We ran DFT-r2SCAN on aluminum antimonide(110) (slab thickness = 6.6 Å) and found that its ionisation energy is 5.15 eV. Experimentally, it has an ionisation energy of 5.22 eV (single crystal, (110) face, 2e+17 carriers per cm³, 300 K, p-type, photoemission threshold).
When the (110) surface of CuInTe2 [I-42d] (6.5 Å film) is calculated with DFT-PBEsol, the ionisation energy is 4.85 eV.
When a two-dimensional structure of rhombohedral chromium tribromide [R-3] (thickness 1 layer) is calculated with TPSS, the ionisation energy is 6.49 eV.
We ran DFT-PBE on tetragonal ordered Cd0.2Zn0.8Se(100) [I-4m2] (slab thickness = 8.2 Å) and found that its ionisation energy is 5.66 eV.
When a sheet of SnPtS2Se2 is calculated with DFT-PBE, the ionisation energy is 5.42 eV.
We ran PBE+D3 on a sheet of Sn2S3Se [Cm] (4 layers) (remark: doubtful) and found that its ionisation energy is 5.99 eV.
We ran LAK on cubic thallium(I) chloride(001) [Fm-3m] (slab thickness = 16.3 Å) and found that its ionisation energy is 5.83 eV.
We ran HSE06@PBE on orthorhombic CdAs(001) [Pbca] (slab thickness = 8.2 Å) and found that its ionisation energy is 4.93 eV.
We ran HSE06+D3(BJ)-ATM on the (110) surface of Sc3InN4 [P4/mmm] (9.1 Å film) and found that its ionisation energy is 4.41 eV.
We ran DFT-PBE on a neutral sulfur monovacancy (next to 2 Mo and 1 W) in a sheet of W2MoS6 (cell size N_atoms = 27) and found that its ionisation energy is 5.66 eV.
When a thin (001)-oriented layer of KO4Cl (approximately 7 Å thick) is calculated with DFT (LDA), the ionisation energy is 7.50 eV.
When a two-dimensional structure of monoclinic SnGeSSe [Pm] (2 layers thick) is calculated with rev-vdW-DF2 (remark: doubtful), the ionisation energy is 5.07 eV.
When a two-dimensional structure of monoclinic arsenic tritelluride [C2/m] (2 layers thick) is calculated with PBEsol+D3, the ionisation energy is 4.75 eV.
We ran rev-vdW-DF2 on a two-dimensional structure of monoclinic SnPtSe4 [P2_1/m] (2 layers thick) and found that its ionisation energy is 5.69 eV.
We ran DFT-PBEsol on a (111)-oriented surface of cuprite (copper(I) oxide) (slab thickness = 7.3 Å) and found that its ionisation energy is 4.89 eV. In experiments on it, the ionisation energy is 5.78 eV ((111) face, 90 K, 6 eV laser photoemission).
We ran DFT-PBEsol on rhombohedral Li2CuAlAs2(11-20) [R3m] (slab thickness = 8.3 Å) and found that its ionisation energy is 3.91 eV.
When monoclinic aluminum niobate(100) (slab thickness = 5.8 Å) is calculated with DFT-PBEsol, the ionisation energy is 7.58 eV.
We ran TPSS on rhombohedral bismuth antimonide(11-20) [R3m] (slab thickness = 6.6 Å) and found that its ionisation energy is 4.41 eV.
We ran DFT-HSE06 on a two-dimensional structure of ZrSnN2Cl2 and found that its ionisation energy is 7.81 eV.
When a sheet of Sb2Se3 is calculated with DFT (LDA), the ionisation energy is 5.33 eV.
We ran DFT-PBEsol on a sheet of Bi2Se3 (under +1% of biaxial strain in its plane) and found that its ionisation energy is 6.08 eV.
When the (001) surface of Al4GeO8 [C2/m] (7.6 Å film) is calculated with DFT-PBEsol, the ionisation energy is 6.68 eV.
When a thin (101)-oriented layer of RbInTe2 (ca. 8 Å thick, outermost rubidium exchanged for potassium) is calculated with rVV10, the ionisation energy is 4.84 eV.
When trigonal In3NPAs(11-20) [P3m1] (slab thickness = 7.9 Å) is calculated with DFT-r2SCAN, the ionisation energy is 5.30 eV.
When marcasite-type iron diphosphide(010) [Pnnm] (slab thickness = 14.1 Å) is calculated with DFT-PBE (remark: doubtful), the ionisation energy is 5.21 eV.
We ran DFT-PBE on trigonal ordered Mg0.5Cd0.5Se(11-20) [P3m1] (slab thickness = 4.3 Å) and found that its ionisation energy is 6.19 eV.
When trigonal CaCd2As2(11-20) [P-3m1] (slab thickness = 4.5 Å) is calculated with BLYP, the ionisation energy is 4.47 eV.
When the (101) surface of rutile GeO2 [P42/mnm] (12.1 Å film) is calculated with HSE06@PBE, the ionisation energy is 8.65 eV.
We ran SCAN on orthorhombic B3NP2(100) [Imm2] (slab thickness = 9.0 Å) and found that its ionisation energy is 5.88 eV.
When trigonal Mg2SnZn3S3Se3(10-10) [P31m] (slab thickness = 12.1 Å) is calculated with DFT-r2SCAN, the ionisation energy is 5.18 eV.
We ran DFT-r2SCAN on rhombohedral cadmium titanate(10-11) (slab thickness = 17.3 Å) and found that its ionisation energy is 6.43 eV.
When a two-dimensional structure of tungstenite (tungsten disulfide) [P6_3/mmc] (2 layers thick) is calculated with DFT (LDA), the ionisation energy is 5.50 eV. As measured, WS2 (R3m) has an ionisation energy of 5.74 eV (film, 1 layer).